- monoclinic ordered Mg0.5Zn0.5SiO3 (space group C2/c, No. 15): r2SCAN meta-GGA computed widest band gap in the vicinity of the Fermi level 4.731 eV, computed E_LUMO − E_HOMO 4.731 eV
- orthorhombic ordered Ga0.125Al0.875As (space group Amm2, No. 38): mTASK computed widest band gap in the vicinity of the Fermi level 2.702 eV, computed E_LUMO − E_HOMO 2.702 eV
- tetragonal Na3WO4Cl (space group P4/nmm, No. 129): MS0 computed widest band gap in the vicinity of the Fermi level 5.212 eV, computed E_LUMO − E_HOMO 5.212 eV
- Zn3WN4 (space group I-42m): HSE06 hybrid DFT computed widest band gap in the vicinity of the Fermi level 3.341 eV, computed E_LUMO − E_HOMO 3.341 eV [observed: Zn3WN4 (Pmn21): band gap = 4.0 eV (powder, diffuse reflectance)]
- orthorhombic RbCu2I3 (space group Pnma, No. 62), cesium-for-rubidium substitution, 1 of 8 replaced: DFT (PBEsol) computed widest band gap in the vicinity of the Fermi level 2.119 eV, computed E_LUMO − E_HOMO 2.119 eV
- monoclinic Ba2Ag5BiS6 (space group C2/m, No. 12): HSE06 hybrid DFT computed widest band gap in the vicinity of the Fermi level 2.070 eV, computed E_LUMO − E_HOMO 2.070 eV
- LiInSi2O6 (space group C2/c): HSE06 hybrid DFT computed widest band gap in the vicinity of the Fermi level 5.705 eV, computed E_LUMO − E_HOMO 5.705 eV
- Rb2LaNb2O7Cl (space group P4/mmm): B3LYP computed widest band gap in the vicinity of the Fermi level 3.175 eV, computed E_LUMO − E_HOMO 3.175 eV
- tetragonal Mg2ZnO3 (space group P4/mmm, No. 123), bismuth-for-zinc substitution, 1 of 8 replaced: r2SCAN meta-GGA computed widest band gap in the vicinity of the Fermi level 1.821 eV, computed E_LUMO − E_HOMO 0.000 eV
- hexagonal Y3CuGeS7 (space group P63, No. 173), arsenic-for-sulfur substitution (site 3 of 3), 1 of 14 replaced: r2SCAN+D3(BJ)-ATM computed widest band gap in the vicinity of the Fermi level 1.267 eV, computed E_LUMO − E_HOMO 0.244 eV [observed: undoped Y3CuGeS7 (hexagonal, P63): band gap = 2.12 eV (approximate value)]
- monoclinic ordered Sn0.75Ge0.25S0.75Se1.25 (space group Pm, No. 6), indium-for-tin substitution (next to 2 S and 4 Se), 1 of 6 replaced: r2SCAN+rVV10 computed widest band gap in the vicinity of the Fermi level 0.494 eV, computed E_LUMO − E_HOMO 0.000 eV
- triclinic Tl2SiSe3 (space group P-1, No. 2), neutral selenium vacancy (site 2 of 3), 36-site supercell: r2SCAN+rVV10 computed widest band gap in the vicinity of the Fermi level 1.694 eV, computed E_LUMO − E_HOMO 1.694 eV [observed: undoped Tl2SiSe3 (phase not stated): band gap = 2.1 eV]
- orthorhombic Al2BiSbO8 (space group Cmmm, No. 65), neutral antimony-on-aluminum antisite defect, 24-site supercell: HSE06 hybrid DFT (remark: doubtful) computed widest band gap in the vicinity of the Fermi level 1.054 eV
- trigonal Ca2MgO3 (space group P-3m1, No. 164), copper-for-magnesium substitution, 1 of 4 replaced: DD-RSH-CAM (remark: doubtful) computed widest band gap in the vicinity of the Fermi level 7.163 eV
- monoclinic MgMnBi2S4Br2 (space group C2/m, No. 12), neutral bromine-on-sulfur antisite defect (3-fold site), 30-site supercell: GW (G0W0@r2SCAN) (remark: not the ground state) computed widest band gap in the vicinity of the Fermi level 1.054 eV, computed E_LUMO − E_HOMO 0.763 eV
- litharge (lead(II) oxide), nickel-for-lead substitution, 1 of 16 replaced: vdW-DF-cx computed widest band gap in the vicinity of the Fermi level 0.809 eV, computed E_LUMO − E_HOMO 0.809 eV [observed: undoped PbO (α-PbO litharge, tetragonal, P4/nmm): band gap = 1.92 eV]
- trigonal ordered In0.875Ga0.125Se0.75S0.25 (space group P3m1, No. 156), lead-for-indium substitution (site 2 of 7), 1 of 21 replaced: DD-r2SCANH (remark: doubtful) computed widest band gap in the vicinity of the Fermi level 0.750 eV, computed E_LUMO − E_HOMO 0.750 eV
- tetragonal ordered Cd0.5Hg0.5Te (space group I-42d, No. 122), gold-for-cadmium substitution, 1 of 8 replaced: HSE06 hybrid DFT computed widest band gap in the vicinity of the Fermi level 0.446 eV, computed E_LUMO − E_HOMO 0.000 eV
- trigonal La2H2Cl3I (space group P3m1, No. 156), fluorine-for-chlorine substitution (site 2 of 3), 1 of 12 replaced: HSE06+D3 computed widest band gap in the vicinity of the Fermi level 4.568 eV, computed E_LUMO − E_HOMO 4.568 eV
- monoclinic ordered BeZnS1.6Te0.4 (space group Cm, No. 8): RS-DDH computed widest band gap in the vicinity of the Fermi level 2.125 eV, computed E_LUMO − E_HOMO 2.125 eV
- rhombohedral yttrium oxychloride (space group R-3m, No. 166), nitrogen-for-oxygen substitution, 1 of 8 replaced: HSE06+D3 computed widest band gap in the vicinity of the Fermi level 2.764 eV, computed E_LUMO − E_HOMO 2.432 eV, net spin magnetisation per cell 1 μB, maximum atom-resolved spin moment 0.543 μB
- rhombohedral Al3BP2As2 (space group R3m, No. 160), neutral arsenic-on-phosphorus antisite defect (site 1 of 2), 32-site supercell: r2SCAN meta-GGA computed widest band gap in the vicinity of the Fermi level 0.937 eV, computed E_LUMO − E_HOMO 0.937 eV
- portlandite (CaH2O2), neutral hydrogen vacancy, 45-site supercell: rVV10 computed widest band gap in the vicinity of the Fermi level 3.527 eV, computed E_LUMO − E_HOMO 0.490 eV
- cubic ordered Sr0.25Ca0.75O (space group Pm-3m, No. 221), scandium-for-strontium substitution, 1 of 4 replaced: DFT (PBEsol) (remark: doubtful: the moment doesn't fit the electron count, so bands are partly filled on this k-mesh) computed widest band gap in the vicinity of the Fermi level 3.202 eV, computed E_LUMO − E_HOMO 0.000 eV